Calculated properties

We ran r2SCAN on ScYS2 (P-6m2, #187) and found that its computed E_g is 0.0 eV.

We ran r2SCAN on Hg6Er2Ca (R-3m, #166) (remark: 4f levels left out) and found that its computed E_g is 0.0 eV.

We ran HSE06 on Ba2OI2 (P42/m) and found that its computed E_g is 3.6 eV.

We ran r2SCAN on Pd2CaSi2 (I4/mmm, #139) and found that its computed E_g is 0.0 eV.

We ran HSE06 on CdReSrH7 (Imm2, #44) and found that its computed E_g is 2.7 eV.

We ran HSE06 on GaZnBS4 (I-4, #82) and found that its computed E_g is 3.8 eV.

When AlSeBr (Pnma) is calculated with HSE06, the computed E_g is 4.1 eV.

When Cr2GaTlO8 (C2/m, #12) is calculated with HSE06, the computed E_g is 3.4 eV.

When LiAlSn2Sb4 (I-4) is calculated with HSE06, the computed E_g is 0.8 eV.

We ran r2SCAN on TlTi2SbS4 (R-3m) and found that its computed E_g is 0.0 eV.

We ran r2SCAN on AlRhV2O8 (Cm) and found that its computed E_g is 1.0 eV.

We ran r2SCAN+rVV10 on SbAsI6 (R3, #146) and found that its computed E_g is 2.1 eV.

When ZrLaF7 (P2_1, #4) is calculated with HSE06, the computed E_g is 8.6 eV.

We ran HSE06 on Ti2N2Se (Immm) and found that its computed E_g is 0.7 eV.

When VTlTeO5 (Cc, #9) is calculated with DD-r2SCANH with spin-orbit coupling, the computed E_g is 3.9 eV.

When W8Sn3Se19 (P3, #143) is calculated with HSE06, the computed E_g is 1.7 eV.

We ran HSE06 on V2LiO5F (Cm, #8) and found that its computed E_g is 3.1 eV.

When HfBa2Se2S2 (I4/mmm, #139) is calculated with r2SCAN+rVV10, the computed E_g is 1.0 eV.

We ran r2SCAN on Mg2BaLi2Si2 (R-3m, #166) and found that its computed E_g is 0.0 eV.

When PdAcH3 (Pm-3m, #221) is calculated with r2SCAN, the computed E_g is 0.0 eV.

We ran HSE06 on Sr2P2Se6 (P2_1/c, #14) and found that its computed E_g is 3.2 eV.

We ran r2SCAN on Ni2AlGe (Fm-3m) and found that its computed E_g is 0.0 eV.

We ran r2SCAN+rVV10 on rutile MgF2 and found that its computed E_g is 8.1 eV. Experimentally, it has a band gap of 12.4 eV (reflectance).

When AgGeF5 (I-4, #82) is calculated with HSE06, the computed E_g is 4.2 eV.

We ran r2SCAN+rVV10 on KBaSb (P63/mmc) and found that its computed E_g is 0.6 eV.

We ran HSE06 on Ti2HfS6 (R-3, #148) and found that its computed E_g is 1.1 eV.

We ran r2SCAN on Pb4AuCs3 (Pmmn, #59) and found that its computed E_g is 0.7 eV.

We ran HSE06 on ZrSrN2 (P6_3/mmc, #194) and found that its computed E_g is 1.4 eV.

When Au2BaPo2 (Imm2, #44) is calculated with r2SCAN+rVV10, the computed E_g is 0.0 eV.

We ran G0W0 with spin-orbit coupling on NbK2SbO6 (I4/mmm, #139) and found that its computed E_g is 4.1 eV.

When K2SrZnBi2 (I-4m2) is calculated with HSE06, the computed E_g is 0.2 eV.

When RbGeICl2 (Cm) is calculated with HSE06, the computed E_g is 1.4 eV.